Simulation summary

compound	space group	case	theory	transverse speed of sound in a polycrystal [km/s]	elastic Debye temperature [K]	lab value
Sc2InN3	#139	uniaxially strained by +2.4% along [001]	PBEsol	4.690	679.2	-
ordered Ge0.25Si0.75	#156	uniaxially strained by -0.5% along [0001]	PBEsol	4.312	519.3	-
Li4Zn4AsP3	#215	-	PET-OMAD-S (machine-learned potential)	3.509	461.1	-
ordered Cs0.25Rb0.75F	#221	-	PET-OMAD-S (machine-learned potential)	1.805	209.7	-
AlBAs2	P-4m2	-	PBEsol	3.782	476.5	-
RuPd3	Pm-3m	-	PET-OMAD-S (machine-learned potential)	2.841	390.6	-
BaSr3Te4	Pm-3m	-	PET-OMAD-S (machine-learned potential)	1.961	193.7	-
RuSiO4	I41md	-	PET-OMAD-S (machine-learned potential)	4.845	770.0	-
ordered K0.25Li0.75I	#221	-	PBE	1.583	162.8	-
Na2HgO2	#139	(001) plane strained biaxially by -3%	PBEsol	2.036	276.8	-
Al4AsSb3	P-4m2	-	PBEsol	2.728	299.1	-
zinc-blende ZnS	F-43m	-1.5% uniaxial strain along [111]	PBEsol	2.847	355.4	unstrained ZnS (sphalerite, F-43m): transverse speed of sound 2.56 km/s, Debye temperature 352 K (77 K)
ordered YSe0.75S0.25	#221	-	PET-OMAD-S (machine-learned potential)	2.277	270.5	-
Ca6AsP2I3	#12	-	PET-OMAD-S (machine-learned potential)	2.376	255.4	-
CaAg3	#221	-	PET-OMAD-S (machine-learned potential)	1.016	127.7	-
ordered Mg0.25Cd0.75Te	#8	-	PBEsol	1.552	160.4	-
PtAuCu6	Fm-3m	-	PET-OMAD-S (machine-learned potential)	2.111	304.3	-
β-CoAl	-	-	PBEsol	4.330	638.5	Debye temperature 630 K (calorimetric, adiabatic low-temperature calorimetry)
greenockite (CdS)	-	-	PBEsol	1.887	217.2	transverse speed of sound 1.8 km/s (300 K), Debye temperature 215 K (wurtzite, calorimetric, low-temperature limit)
Sc4Ni3PdSb4	#215	-	PBEsol	3.068	380.6	-
NaLi2Rh3O6	#12	-	PBEsol	3.093	480.0	-
BeZnSe2	P-4m2	-	PBEsol	2.782	342.8	-
Rb6TeSe2	Immm	-	PBEsol	1.398	131.2	-
RbAg3Cl4	#221	-	PBEsol	1.460	171.4	-
ordered Sc0.5Al0.5N	#12	-	LDA	4.807	714.9	-
ordered Na0.5Li1.5S	#224	-	PBEsol	3.477	443.9	-
ordered Sc0.5In0.5N	#160	(0001) plane strained biaxially by -0.8%	PBEsol	2.909	398.5	-
Zr4C3N	#221	-	PET-OMAD-S (machine-learned potential)	4.716	669.9	-
NaInSe2	#166	(0001) plane strained biaxially by -3.6%	PBEsol	2.308	270.4	-
ordered BeTe0.25S0.75	#215	-	PET-OMAD-S (machine-learned potential)	3.953	517.2	-
ordered In0.25Ga0.75P	#115	-	PBEsol	3.256	388.3	-
PtS	#131	uniaxially strained by -1.5% along [001]	PBEsol	1.766	226.1	-